First-principles data

PBE gives tetragonal BaMnPb2 intermetallic (I4/mmm) (remark: not the ground state) a cell volume per atom of 33.4 Å3/atom.
In experiments on Li2Te (Fm-3m), the volume is 22.93 Å³/atom (diffraction). rSCAN predicts that antifluorite lithium telluride has a cell volume per atom of 23.2 Å3/atom.